DFT results

r2SCAN meta-GGA gives K2PbBe2F8 [R-3m] a volume per atom of 13.3 Å³ per atom. In the lab, it shows a volume of 13.55 Å³/atom (diffraction).